At the r²SCANh level, Bi substituting for Te (site 1 of 2) in Ag2In2SeTe3 (C2) (1 in 12) (remark: doubtful) shows a theoretical maximum gap around the Fermi energy of 0.674 eV and a theoretical energy gap between occupied and unoccupied states of 0.674 eV. At the r²SCAN-L level, an Al substitutional on Ga in BiGaTeO6 (P312) (1-in-6 replacement) shows a theoretical maximum gap around the Fermi energy of 2.631 eV and a theoretical energy gap between occupied and unoccupied states of 2.631 eV. As measured, undoped BiGaTeO6 (P312) has a band gap of 3.49 eV (298 K, UV-vis diffuse reflectance). According to r²SCAN+D3(BJ), Cd6SSe4Te (P1) has a theoretical maximum gap around the Fermi energy of 1.077 eV and a theoretical energy gap between occupied and unoccupied states of 1.077 eV. According to GW (G0W0@r²SCAN), Zr3Ge2SiN8 (Imm2) has a theoretical maximum gap around the Fermi energy of 1.906 eV and a theoretical energy gap between occupied and unoccupied states of 1.906 eV. According to LDA, a Cd substitutional on Bi in ScTl2BiS4 (P2/m) (1-in-4 replacement) has a theoretical maximum gap around the Fermi energy of 0.546 eV and a theoretical energy gap between occupied and unoccupied states of 0.000 eV. At the DD-RSH-CAM level, a Co substitutional on Fe in FeAsO4 (C2) (1-in-4 replacement) (remark: doubtful) shows a theoretical maximum gap around the Fermi energy of 6.899 eV. According to RS-DDH+SOC, a neutral O interstitial in MgCd2S2Te (P3m1) (24-atom cell) has a theoretical maximum gap around the Fermi energy of 1.516 eV and a theoretical energy gap between occupied and unoccupied states of 1.516 eV. According to HSE, a neutral Cd self-interstitial in BaCaCdSb2 (Cmc21) (30 atoms per supercell) has a theoretical maximum gap around the Fermi energy of 0.340 eV and a theoretical energy gap between occupied and unoccupied states of 0.340 eV. According to HSE, In6N5As (P31m) has a theoretical maximum gap around the Fermi energy of 0.372 eV and a theoretical energy gap between occupied and unoccupied states of 0.372 eV. At the HSE level, a Cr substitutional on Fe in α-BiFeO3 (1-in-6 replacement) shows a theoretical maximum gap around the Fermi energy of 2.962 eV, a theoretical energy gap between occupied and unoccupied states of 2.962 eV, a net spin magnetization integrated over the cell of 2 μB and a maximum local spin moment of 4.095 μB. According to BEEF-vdW, an As substitutional on S in ordered GaSe0.5S0.5 (R-3m) (1-in-8 replacement) has a theoretical maximum gap around the Fermi energy of 0.776 eV and a theoretical energy gap between occupied and unoccupied states of 0.000 eV. According to HSE, a Si substitutional on Sb (site 3 of 7) in In2Ga2Al3Sb7 (P1) (1-in-14 replacement) has a theoretical maximum gap around the Fermi energy of 1.104 eV and a theoretical energy gap between occupied and unoccupied states of 0.000 eV. At the r²SCAN level, Ga substituting for Si in Sr2SiCN4 (C2/m) (1 in 4) shows a theoretical maximum gap around the Fermi energy of 1.265 eV and a theoretical energy gap between occupied and unoccupied states of 0.314 eV. At the rVV10 level, a neutral Ti monovacancy in TiPtS3Se (Cm) (36 atoms per supercell) shows a theoretical maximum gap around the Fermi energy of 0.389 eV and a theoretical energy gap between occupied and unoccupied states of 0.026 eV. At the HSE level, RbKMgH4 (I4mm) shows a theoretical maximum gap around the Fermi energy of 4.355 eV and a theoretical energy gap between occupied and unoccupied states of 4.355 eV. According to r²SCAN50, a Co substitutional on Sb (5-fold site) in stibnite Sb2S3 (1-in-16 replacement) has a theoretical maximum gap around the Fermi energy of 3.699 eV and a theoretical energy gap between occupied and unoccupied states of 3.699 eV. Measurements on undoped Sb2S3 (Pnma) find a band gap of 1.62 eV.